Computed values

With GGA-PBEsol, we obtain for Heusler ScCu₂In (space group Fm3̄m, #225) a volume per atom of 15.7 Å³/atom. Measurements on it find a volume of 16.09 Å³/atom (diffraction).
Calculations on GeSi15 (space group Amm2) (-1.6% biaxial strain in the (010) plane) with Tersoff (force field) yield an E_strained − E_unstrained of 6.346 meV per atom and an avg. in-plane stress (+ = tension) of -3.255 GPa.
Calculations on ScGaP (space group P6̄2m, #189) with PET-OMat-S (machine-learned potential) yield a formation enthalpy of -0.62 eV atom⁻¹.
With GGA-PBE, we obtain for SrZn₂As₂ (space group P4/nmm, #129) a DOS near EF (about ±0.2 eV) of 0.255 states/eV per atom.
With LDA, we obtain for a freestanding sheet of MoSeTe (remark: doubtful) an E_vac − E_CBM of 4.22 eV.
With r²SCAN, we obtain for SnSb₂O₆ (space group R3, #146) (ordered, space group R3, 45% unlike pairs) a formation enthalpy of -1.33 eV atom⁻¹.
With GGA-PBEsol, we obtain for CaBi2 (space group Cmcm) a volume per atom of 29.9 Å³/atom. Experiment gives CaBi2 (Cmcm) a volume of 30.82 Å³/atom (diffraction).
With GGA-PBEsol, we obtain for Rh3Cu (space group Pmmm) a DOS near EF (about ±0.2 eV) of 1.281 states/eV per atom, a Fermi-surface average of vF of 2.842 10⁵ m/s, a Voigt–Reuss–Hill shear modulus of 122.4 GPa, a VRH Young's modulus of 318.5 GPa, a VRH Poisson's ratio of 0.301 and a longitudinal sound velocity vl (polycrystalline) of 6.043 km/s.
Calculations on CuO (space group P4₂/mmc, #131) ((001)-plane biaxial strain: +1.5%, cell clamped out of plane) with r²SCAN yield a theoretical Eg of 0.00 eV.
With r²SCAN, we obtain for ScInGa₂O₆ (space group R3, #146) (+1.5% biaxial strain parallel to (0001)) a volume per atom of 11.1 Å³/atom.
With revPBE, we obtain for Ba₂TiSnO₆ (space group Fm3̄m, #225) a formation enthalpy of -2.57 eV atom⁻¹.
With HSE06@PBE, we obtain for HfZr3S8 (space group P-4m2) (at 3 GPa) a theoretical direct gap Eg,dir of 1.847 eV.
Calculations on Si₅C (space group I4̄m2, #119) with GFN1-xTB (tight binding) yield a DOS near EF (about ±0.2 eV) of 0.064 states/eV per atom.
Calculations on Ho₂GdFe₂Ge₇ (space group Amm2, #38) with PBE+U yield an a-axis lattice constant of 4.221 angstrom, a cell parameter along the b axis of 4.222 angstrom and a c-axis lattice parameter of 25.04 angstrom.
With RPBE, we obtain for MnFeNi₂ (space group P4/mmm, #123) (-2% biaxial strain parallel to (001)) a total magnetic moment per atom of 0.00 μB/atom.
Calculations on chalcopyrite CuInSe2 (space group I-42d) (at 1 GPa) with SevenNet-l3i5 (machine-learned potential) yield a volume per atom of 25.0 Å³/atom. As measured, CuInSe2 (I-42d) at ambient pressure has a volume of 24.26 Å³/atom (diffraction).
With vdW-DF-C09, we obtain for MgLaLuS4 (space group I4mm) a theoretical direct gap Eg,dir of 1.978 eV.
Calculations on a freestanding sheet of GeSc₂Te₄ with HSE yield a theoretical Eg of 1.53 eV.
With PBE+SOC, we obtain for HfTiNbN₃ (space group P3m1, #156) a DOS near EF (about ±0.2 eV) of 0.392 states/eV per atom.
With PBE+U, we obtain for KV₃F₁₀ (space group P6₃mc, #186) an a-axis lattice constant of 7.139 angstrom and a c-axis lattice parameter of 10.53 angstrom.
Calculations on 1T-HfS₂ ((0001)-plane biaxial strain: +1%, cell clamped out of plane) with r²SCAN yield a theoretical direct gap Eg,dir of 2.124 eV.
Calculations on Hf3ZrO8 (space group I-42m) with revPBE yield a volume per atom of 11.6 Å³/atom.
Calculations on TaW₄Mo₃ (space group Cmmm, #65) (+2% strain along the [010] axis, no transverse cell relaxation) with GGA-PBEsol yield a theoretical Eg of 0.00 eV.
With rev-vdW-DF2, we obtain for Sn₂SbTaO₆ (space group Amm2, #38) a formation enthalpy of -1.87 eV atom⁻¹.